* stannite copper manganese tin sulfide (#121), under biaxial strain of +2.25% in the (001) plane, other dimensions fixed: GGA-PBEsol net spin moment 0.61 Bohr magnetons per atom; vs experimental value: unstrained Cu2MnSnS4 (I-42m): saturation moment per atom = 0.5875 μB (in a saturating field, 1.4 K, vibrating-sample magnetometry)
* barium ferroniobate (#38), ferromagnetic (100) sheets with alternating magnetization: HSE net spin moment 0.00 Bohr magnetons per atom
* Co1 Ni4 Pd2 Pt1 (#99): GGA-PBEsol net spin moment 0.68 Bohr magnetons per atom
* Fe2Ni (Cmcm): GGA-PBEsol net spin moment 1.96 Bohr magnetons per atom